First-principles data

r2SCAN predicts that a neutral vacancy on the titanium sublattice (site 2 of 3) in HfTi₃VN₅ [Cm, monoclinic] (30-atom cell) has a spin polarisation in the vicinity of the Fermi level of -2.20 % and a maximum spin magnetic moment on a single atom of 1.523 μ_B.
PBEsol predicts that the (100) surface of NbRhNi₂ [Pmmn, orthorhombic] (8.5 Å film) has an average DOS within approximately ±0.2 eV of the Fermi level of 0.886 states/eV per atom.
r2SCAN+D3(BJ) gives a two-dimensional crystal of SiSSe [P2₁/c, monoclinic] (2 layers) an electron affinity χ of 3.22 eV.
HSE06 predicts that the (11-20) surface of TaVMoC2 [R3m] (9.1 Å film) has an average DOS within approximately ±0.2 eV of the Fermi level of 0.411 states/eV per atom.
r2SCAN gives MnFeAlB₂ [C2/m, monoclinic] an E_form of -0.32 eV per atom.
r2SCAN+SOC predicts that a neutral vacancy on the silicon sublattice (5-fold site) in La₂Pt₄GeSi₃ [P4̄m2, tetragonal] (30-atom cell, from the pure elements) (remark: doubtful: it includes the strain energy of another functional's geometry) has a formation energy E_f of 2.55 eV.
PET-OMat-S (machine-learned potential) gives MoNiP [Pnma, orthorhombic] a V/N of 12.3 Å³/atom. Experimentally, MoNiP (P-62m) has a volume of 12.24 Å³/atom (diffraction).
HSE06 predicts that a silicon-on-aluminum substitution (site 2 of 2) in In₂AlP₃ [Pm, monoclinic] (1 in 4) has a computed largest eigenvalue gap in the neighborhood of the Fermi level of 1.282 eV and a computed energy of the lowest unoccupied state relative to the highest occupied state of 0.000 eV.
HSE06 gives the (010) surface of Cs2PbSn2Te4 [C2/m] (4.4 Å film) a computed lowest direct band-gap energy E_dir of 1.383 eV.
LDA gives the (001) surface of ScNi₂Ge₃ [I4/mmm, tetragonal] (11.9 Å film) an average DOS within approximately ±0.2 eV of the Fermi level of 0.748 states/eV per atom.
r2SCAN predicts that a tin-on-gallium substitution (10-fold site) in La₃Ga₃Al₈ [Immm, orthorhombic] (1 in 9) (remark: doubtful: it includes the strain energy of another functional's geometry) has a substitution energy E_sub of 0.46 eV.
r2SCAN+SOC gives CaY₂Au₃ [P4/mmm, tetragonal] an average DOS within approximately ±0.2 eV of the Fermi level of 0.559 states/eV per atom.
MACE-MPA-0 (machine-learned potential) predicts that the (001) surface of HfZrCuSi₄ [Cmcm, orthorhombic] (9.1 Å film) has a surface energy per unit area of 1.84 J m-2.
r2SCAN0 gives a thallium-on-tin substitution in Na₂SnBr₄ [Cmmm, orthorhombic] (1 in 4) a computed largest eigenvalue gap in the neighborhood of the Fermi level of 2.023 eV, a computed energy of the lowest unoccupied state relative to the highest occupied state of 1.483 eV, a net spin magnetic moment per cell of 1 μ_B and a maximum spin magnetic moment on a single atom of 0.286 μ_B.
r2SCAN gives the (010) surface of AgBi₂Se₃Cl [P2₁/m, monoclinic] (6.1 Å film) an ionization potential (IP) of 5.57 eV.
r2SCAN+SOC gives a calcium-on-yttrium substitution (next to 1 Ni and 6 Pt) in Y₃Pt₂Ni [P2₁/m, monoclinic] (1 in 12) (remark: doubtful: it includes the strain energy of another functional's geometry) a substitution energy E_sub of 0.82 eV.
BEEF-vdW gives Se substituting for Te in Y6ZnTe2 [P-62m] (1 in 6) an average DOS within approximately ±0.4 eV of the Fermi level of 1.264 states/eV per atom.
r2SCAN gives La3YTe4O4 [C2] a V/N of 23.0 Å³/atom.
r2SCAN+SOC predicts that As substituting for Se (site 2 of 2) in a sheet of Pt2SSe3 (1 in 12) (remark: doubtful) has a WF of 5.59 eV.
PBEsol predicts that Sc₄Pt₃Ga [R3̄m, rhombohedral] (remark: without LO-TO splitting) has a highest optical phonon frequency at Γ of 249 cm^-1.
PBEsol+DMFT predicts that a zinc-on-cobalt substitution in ZrTaCoSi₂ [I4̄m2, tetragonal] (1 in 5) has a highest long-lived on-site d-electron moment in the paramagnetic (PM) phase of 0.600 μ_B and a highest instantaneous on-site magnetic moment of the d electrons of 1.522 μ_B.
LDA gives CaYAgS₃ [P2₁/m, monoclinic] an effective mass of electrons of 0.53 m_0.
r2SCAN gives a silicon-on-ruthenium substitution in orthorhombic RuB₂ (6.25% Si) an a-axis length of 2.870 Å, a b-axis lattice constant of 4.644 Å, a cell length c of 4.019 Å, an avg. dopant–NN distance (8 neighbors) of 2.159 Å and a volumetric strain based on volume per atom of -0.386 %.
r2SCAN gives an iron-on-chromium substitution in Ta₃Mo₄Cr [P4/mmm, tetragonal] (1 in 4) an a-axis length of 3.174 Å, a cell length c of 12.65 Å, an avg. dopant–NN distance (8 neighbors) of 2.679 Å and a volumetric strain based on volume per atom of 0.124 %.